Task: estimate the DFT (LDA) result for Zn2Mg2SiGeS8 (#12) (remark: doubtful: it includes the strain energy of another functional's geometry).
Answer: enthalpy of mixing ΔH_mix from the Imma end members MgZnGeS4 and MgZnSiS4 -0.159 meV atom⁻¹

Task: estimate the DFT (LDA) result for SnAl4SiO10 (#38) (remark: doubtful).
Answer: harmonic average of the effective mass of holes over crystal directions 2.614 m0

Q: What does DFT (r2SCAN) give for a neutral gold vacancy in half-Heusler PbAuY (24 atoms/cell)?
A: The mean outward displacement of first-shell atoms from the defect site is -0.121 Å and the maximum host-atom displacement Δr_max is 0.161 Å.

Task: estimate the DFT (LDA) result for a neutral Fe vacancy in FePI (Pmn21) (24-atom cell) (remark: doubtful: the moment doesn't fit the electron count, so bands are partly filled on this k-mesh).
Answer: calculated HOMO-LUMO gap 0.000 eV

Task: estimate the DFT-PBEsol result for PtPdZrHfSi2 (#26).
Answer: lattice constant a 3.866 Å, length of lattice vector b 7.533 Å, cell length c 6.551 Å, crystal density 10.92 g/cm3, average nearest-neighbor distance ⟨dNN⟩ 2.553 Å and shortest interatomic distance 2.453 Å

Q: What does PET-OMat-S (machine-learned potential) give for Pb3GeSn2 (#156)?
A: The average volume per atom is 37.9 Å^3/atom.

Q: What does PBE+D3(BJ) give for a neutral sulfur vacancy in In4Te2SeS (#156) (32 atoms/cell)?
A: The mean outward displacement of first-shell atoms from the defect site is -0.305 Å and the maximum host-atom displacement Δr_max is 0.314 Å.

Task: estimate the MACE-MPA-0 (machine-learned potential) result for Tl9Sb2AsS9 (P3m1).
Answer: Hill shear modulus 4.76 GPa, Young's modulus (Voigt–Reuss–Hill average) 12.59 GPa, maximum phonon frequency at Γ (simulation cell) 344.5 cm⁻¹ and enthalpy of mixing ΔH_mix from the R3m end members Tl3AsS3 and Tl3SbS3 2.472 meV atom⁻¹

Task: estimate the DFT-PBE result for neutral hafnium on the indium site in InHf2C MAX phase (32 atoms/cell).
Answer: mean outward displacement of first-shell atoms from the defect site 0.003 Å and maximum host-atom displacement Δr_max 0.042 Å

Task: estimate the DFT-PBEsol result for a (001)-cut slab of NbC (~11 Å thick, outermost Nb replaced by Mo).
Answer: density of electronic states g(E) within roughly 0.2 eV on either side of the Fermi level 0.520 states/eV per atom

Task: estimate the DFT-PBEsol result for the (11-20) surface of AuCuSn2 (P-6m2) (4.3 Å film).
Answer: workfunction 4.35 eV

Task: estimate the DFT (r2SCAN) result for FeSi-type ZrSb.
Answer: density of electronic states g(E) within roughly 0.4 eV on either side of the Fermi level 0.411 states/eV per atom

Task: estimate the DFT (r2SCAN) result for the (11-20) facet of breithauptite (NiSb) (3.9 Å thick).
Answer: workfunction 4.42 eV

Q: What does DFT-PBEsol give for aluminum incorporated on the silicon sublattice in gamma-Mg2SiO4 (1 out of 4)?
A: The total spin moment ms of the cell is 0.999 μ_B and the maximum site-projected spin moment is 0.120 μ_B.

Q: What does DFT-PBEsol give for the (1 0 0) facet of Os2LuSi2 (#139) (8.2 Å thick)?
A: The density of electronic states g(E) within roughly 0.2 eV on either side of the Fermi level is 0.851 states/eV per atom.

Q: What does PBE+D3(BJ) give for a neutral Te vacancy (next to 1 Cd and 3 Zn) in CdZnTe2 (R3m) (28-atom cell)?
A: The calculated maximum gap around the Fermi energy is 1.179 eV and the calculated HOMO-LUMO gap is 1.179 eV.

Task: estimate the LAK result for the (1 1 0) facet of sphalerite-type CdTe (11.7 Å thick).
Answer: IP 5.50 eV
As measured, it has an ionisation energy of 5.8 eV ((110) face).

Task: estimate the SevenNet-l3i5 (machine-learned potential) result for SiGe3N4O2 (P1).
Answer: average volume per atom 13.6 Å^3/atom

Task: estimate the DFT-PBE result for CSi4 (P1).
Answer: crystal density 2.618 g/cm3, average nearest-neighbor distance ⟨dNN⟩ 2.049 Å and average distance d_avg from C to the 4 nearest atoms 1.977 Å

Q: What does DFT (r2SCAN) give for the (100) surface of PtNiGeSi (P21) (4.9 Å film) (remark: doubtful: it includes the strain energy of another functional's geometry)?
A: The surface energy γ is 0.67 J/m^2.

Task: estimate the revPBE+D3(BJ) result for Rb2ClI (P4/mmm).
Answer: C33 35.24 GPa, C44 5.68 GPa, polycrystalline Poisson's ratio ν (Hill average) 0.263, longitudinal acoustic velocity (polycrystalline average) 2.700 km/s, polycrystalline transverse sound velocity 1.531 km/s and θD from elastic constants 152.6 K

Task: estimate the DFT-PBEsol result for ScZr3N (Cmcm).
Answer: lattice constant a 3.223 Å, length of lattice vector b 12.26 Å, cell length c 9.459 Å, crystal density 5.910 g/cm3, average nearest-neighbor distance ⟨dNN⟩ 2.371 Å and average distance d_avg from Zr to the 2 nearest atoms 2.253 Å

Task: estimate the DFT-PBE result for ZnCdGe2O6 (#146).
Answer: bulk modulus B0 90 GPa

Task: estimate the DFT-PBE result for Mg substituting for In (next to 3 As and 1 Sb) in In2AlAsSb2 (P3m1) (12.5% Mg).
Answer: lattice constant a 4.456 Å, cell length c 11.05 Å, mean dopant-site bond length (CN = 4) 2.698 Å and change in average atomic volume -1.070 %

Q: What does DFT (LDA) give for Mo3W (#10)?
A: The density of electronic states g(E) within roughly 0.4 eV on either side of the Fermi level is 0.622 states/eV per atom.

Task: estimate the DFT-PBE result for Zn2CdMgS4 (#156).
Answer: C13 39.43 GPa, C33 111.4 GPa and C44 20.07 GPa

Task: estimate the DFT (LDA) result for AlMg (#51) (remark: doubtful: it includes the strain energy of another functional's geometry).
Answer: ΔE_mix vs. P63/mmc Mg and P63/mmc Al -6.810 meV atom⁻¹

Task: estimate the MACE-MPA-0 (machine-learned potential) result for a neutral nitrogen self-interstitial in GaInSc3N5 (#8) (pure-element reservoirs, 30-atom supercell).
Answer: defect formation enthalpy ΔHf 2.32 eV

Q: What does DFT-PBEsol give for a (110)-cut slab of InSb (~9 Å thick, outermost Sb replaced by N)?
A: The average nearest-neighbor distance ⟨dNN⟩ is 2.369 Å, the height difference Δz between the highest and lowest atoms is 5.327 Å and the distance from a substituted site to the nearest host atom in the film is 2.121 Å.

Task: estimate the DFT-PBEsol result for the (1 1 0) facet of Al3CuNiPt (#99) (6.3 Å thick).
Answer: workfunction 4.74 eV

Task: estimate the DFT-PBE result for TaSiAs (P4/nmm).
Answer: density of electronic states g(E) within roughly 0.4 eV on either side of the Fermi level 0.238 states/eV per atom

Q: What does DFT-PBE give for the (001) surface of wulfenite (PbMoO4) (I41/a) (9.0 Å film)?
A: The EA is 4.50 eV.